Simulation summary

PBE0@PBE run on γ-tin(II) fluoride, (001) plane strained biaxially by +2% finished: calculated E_gap = 4.8 eV
r2SCAN+D3(BJ) run on ordered PtSe1.75Te0.25 (Cm, #8), (001) plane strained biaxially by -0.8% finished: N(E) within ~0.4 eV of E_F = 0.254 states/eV per atom, energy relative to the unstrained structure = 0.954 meV/atom, mean in-plane stress σ_∥ (positive = tensile) = -0.818 GPa
SevenNet-l3i5 (machine-learned potential) run on ordered GeS0.5Se0.5, two-dimensional crystal, biaxially strained in plane by +4% finished: energy relative to the unstrained structure = 14.10 meV/atom, average in-plane stress (tensile positive) = 1.238 N/m
r2SCAN+rVV10 run on t-elemental selenium finished: calculated E_g (direct) = 1.228 eV; vs experiment: smallest direct gap 1.95 eV (at an unstated temperature)
DFT (PBE) run on Sc2Al (P63/mmc) finished: N(E) within ~0.2 eV of E_F = 1.240 states/eV per atom
B3LYP+D3(BJ) run on zinc-blende cadmium(II) telluride, under uniaxial strain of +2.4% in the [001] direction (remark: doubtful: it includes the strain energy of another functional's geometry) finished: energy relative to the unstrained structure = 1.051 meV/atom
PBE+D3(BJ) run on Be3ZnO4 (I-42m, #121) finished: calculated E_gap = 4.4 eV
DFT (PBEsol) run on Cs2GeI6 (Fm-3m), on the lattice of Cs2SnI6 (remark: doubtful) finished: G_VRH = 2.37 GPa, VRH Young's modulus = 6.43 GPa, elastic stiffness c11 = 8.30 GPa, elastic stiffness c12 = 7.17 GPa, elastic stiffness c44 = 5.47 GPa, Poisson's ratio from the Hill-averaged bulk and shear moduli = 0.358
DFT (PBEsol) run on SnWO5 (Pm, #6), (001) plane strained biaxially by +0.8% finished: calculated E_gap = 0.5 eV
r2SCAN meta-GGA run on KNiGa3O6 (P-1, #2) finished: net magnetization = 0.2 μ_B/atom
PET-OMat-S (machine-learned potential) run on ordered SrHf0.5Zr0.5O3 (P4/mmm, #123), 6 GPa finished: bulk modulus = 183 GPa
r2SCAN meta-GGA run on Sr2SnPbO6 (Fm-3m, #225) finished: formation energy = -2.2 eV per atom
DFT-LDA run on nickel (Fm-3m, #225) finished: net magnetization = 0.6 μ_B/atom; vs experiment: saturation moment per atom 0.6 μB (bulk)
DFT-LDA run on BaPbHf2O6 (P4/mmm, #123) finished: bulk modulus = 190 GPa
PET-MAD-S 1.6+D3(BJ) (machine-learned potential) run on ZrGeTe4 (Cmc21, #36), -3.6% [001] uniaxial strain, lateral dimensions fixed finished: energy relative to the unstrained structure = 8.470 meV/atom, uniaxial tensile stress (negative in compression) = -2.703 GPa
DFT (PBE) run on Pt6ZnIn (P4/mmm) finished: formation energy = -0.3 eV per atom
MACE-MPA-0 (machine-learned potential) run on NiCoO2 (R-3m, #166) finished: cell volume per atom = 10 A^3/atom
WC run on HfVSe4 (Cmmm, #65) (remark: doubtful: it includes the strain energy of another functional's geometry) finished: formation energy = -0.9 eV per atom
DFT (PBE) run on ordered Hf0.5Zr0.25Ti0.25O2 (Cmm2, #35), under uniaxial strain of -2% in the [100] direction finished: cell parameter a = 6.663 angstrom, b-axis length = 6.811 angstrom, unit cell dimension c = 6.403 angstrom, ρ_calc = 7.131 g/cc, average nearest-neighbour interatomic distance = 2.018 angstrom, distance from hafnium to the closest atom in its first coordination shell = 2.039 angstrom
r2SCAN meta-GGA run on iron tetraboride (Pnnm, #58) finished: cell volume per atom = 7 A^3/atom; vs experiment: volume 7.28 Å³/atom (diffraction)
DFT (PBE) run on rock-salt silver monofluoride (Fm-3m, #225) finished: cell volume per atom = 16 A^3/atom; vs experiment: volume 14.89 Å³/atom (diffraction)
r2SCAN meta-GGA run on BaCaYBiO6 (F-43m, #216) finished: calculated E_g (direct) = 2.663 eV
DFT (PBE) run on 4H-carborundum, under uniaxial strain of +2% in the [0001] direction finished: calculated E_gap = 2.1 eV; vs experiment: unstrained SiC (4H, P63mc): band gap 3.2 eV (300 K)
r2SCAN+rVV10 run on SnSSe (Cm, #8), (001) plane strained biaxially by +1% finished: calculated E_gap = 1.1 eV; vs experiment: SnSSe (alloy, P-3m1): band gap 1.59 eV (nanostructure, diffuse reflectance)